[PBEsol] GaAl5As3Sb3 (P3m1, #156): calculated HOMO-LUMO gap = 0.019 eV
[r²SCAN+D3(BJ)] In5GaSe3S3 (P1, #1), neutral native In interstitial (In_i), 36 atoms/cell: max. displacement of host atoms = 0.257 angstrom
[PBEsol] Y3Pd8Cu (Cm, #8), neutral Pd-site vacancy (V_Pd) (site 2 of 4), 36-atom simulation cell, with respect to the elemental phases: formation energy = 1.74 eV
[PET-MAD-S 1.6 (machine-learned potential)] Cu3Sn (I4/mmm, #139): ΔEf = 0.07 eV per atom; vs expt.: Cu3Sn (orthorhombic Cu3Ti type, Pmmn): formation enthalpy -32.8 kJ/mol
[r²SCAN+SOC] LaTaGe(100) surface (P4/nmm, #129), thickness t = 4.0 Å (remark: doubtful: it includes the strain energy of another functional's geometry): surface formation energy = 1.55 J/m^2
[r²SCAN+SOC] K5PdO2I (P4/mmm, #123), Ba-for-K substitution (Ba_K) (14-fold site), substituted fraction x = 1/20: ΔE_sub = -0.62 eV
[MS1] HgZn2Te3 (I-4m2) (remark: doubtful: it includes the strain energy of another functional's geometry): ΔEf = -0.36 eV per atom
[r²SCAN+SOC] Pt2CuIn4(10-11) surface (R-3m, #166), thickness t = 3.7 Å: work function = 4.04 eV
[HISS] InAl2P3(010) surface (Cc, #9), thickness t = 5.9 Å: calculated E_gap = 1.55 eV
[HSE06] Na2LaSbTe4 (P2/m, #10), Bi-for-Te substitution (Bi_Te) (next to 1 La, 3 Na and 2 Sb), substituted fraction x = 1/16: calculated maximum gap around the Fermi energy = 0.837 eV, calculated HOMO-LUMO gap = 0.358 eV, M_tot per cell = 1 Bohr magnetons, highest spin magnetic moment among all atomic sites = 0.351 Bohr magnetons
[r²SCAN] Ti3Co5 (Pbam), neutral H interstitial, 32-atom cell, Ti-rich (remark: doubtful): formation energy = -0.03 eV
[PBEsol] Ba3YSb2O9 (P-3m1, #164): density of electronic states g(E) within roughly 0.4 eV on either side of the Fermi level = 0.086 states/eV per atom
[PET-OMat-S (machine-learned potential)] InGaAl2P4 (I-4, #82), neutral P-site vacancy (V_P), 32-atom simulation cell, with respect to the elemental phases: formation energy = 3.03 eV
[AK13] IrS2O8 (C2/m, #12), N-for-O substitution (N_O) (site 1 of 3), substituted fraction x = 1/24: M_tot per cell = 4 Bohr magnetons, highest spin magnetic moment among all atomic sites = 0.853 Bohr magnetons
[PBEsol] ScAl2Si (I-4m2, #119), neutral Sc-site vacancy (V_Sc), 36 atoms/cell: density of electronic states g(E) within roughly 0.4 eV on either side of the Fermi level = 0.372 states/eV per atom
[r²SCAN+D3(BJ)] Cs2MgZnTl2F8 (Amm2) (remark: doubtful: it includes the strain energy of another functional's geometry): energy relative to the composition-weighted average of CsMgTlF4 and CsZnTlF4 in their I4mm forms = 0.845 meV per atom
[r²SCAN+D3(BJ)-ATM] Mo2SSe2Te, sheet (remark: doubtful): E_vac − E_VBM = 5.10 eV
[r²SCAN] CsKPdH6 (F-43m, #216): volume per atom = 18.0 Å^3/atom
[N12-SX] Hg3SSe2(100) surface (Cmc21, #36), thickness t = 19.2 Å: E_vac − E_VBM = 5.60 eV
[rVV10] Mn2SSe2 (R-3m), sheet, 2 layers: calculated E_gap = 0.00 eV
[HSE06] CsAu3S2 (P-3m1, #164), Cl-for-S substitution (Cl_S), substituted fraction x = 1/12: calculated maximum gap around the Fermi energy = 1.588 eV, calculated HOMO-LUMO gap = 0.767 eV, M_tot per cell = 1 Bohr magnetons, highest spin magnetic moment among all atomic sites = 0.178 Bohr magnetons
[r²SCAN+D3(BJ)] NbSn2S6 (P-31m), sheet, 3 layers: density of electronic states g(E) within roughly 0.2 eV on either side of the Fermi level = 0.211 states/eV per atom
[r²SCAN] K2Cu2Si3C (I4mm, #107) (remark: doubtful: the cell and its end members may not have kept one structure): energy relative to the composition-weighted average of KCuC2 and KCuSi2 in their P4/mmm forms = 138.8 meV per atom
[PBEsol] calcium copper oxychloride(100) surface (I4/mmm, #139), thickness t = 5.7 Å: calculated E_gap = 0.00 eV; vs expt.: bulk Ca2CuO2Cl2 (I4/mmm): band gap 2.0 eV (single crystal, 77 K, scanning tunnelling spectroscopy)
[PBEsol] Sc3HfC2S2 (P3m1, #156), P-for-S substitution (P_S) (next to 3 Hf and 3 Sc), substituted fraction x = 1/8: ΔE_sub = 1.48 eV
[r²SCAN] C15 NbCr2: density of electronic states g(E) within roughly 0.4 eV on either side of the Fermi level = 1.025 states/eV per atom
[LDA] NaSrBi, film with its surfaces parallel to the (10-10) planes, with a thickness of about 7 Å, orientation given in the ordered crystal's own axes: calculated E_gap = 0.16 eV
[rMS-RPBEl] CoNi3Cu3 (R3m, #160), Ag-for-Cu substitution (Ag_Cu) (next to 9 Cu and 3 Ni), with 16.7% silver: density of electronic states g(E) within roughly 0.4 eV on either side of the Fermi level = 0.773 states/eV per atom, spin polarization around the Fermi energy = -59.03 %, M_tot per cell = 7.793 Bohr magnetons, highest spin magnetic moment among all atomic sites = 1.872 Bohr magnetons
[HISS] Cu5Ge (Cmmm), (100) surface, 5.5 Å film (remark: doubtful: it includes the strain energy of another functional's geometry): surface formation energy = 1.34 J/m^2
[HSE06] Zr2N(001) surface (I41/amd, #141), thickness t = 11.9 Å: calculated E_gap = 0.00 eV
[PBEsol] FePd3(11-20) surface (R-3m, #166), thickness t = 4.1 Å: magnetic moment per atom = 1.04 Bohr magnetons per atom
[r²SCAN] In3Ga2As3Sb2 (Imm2), (100) surface, 6.5 Å film: E_vac − E_VBM = 4.75 eV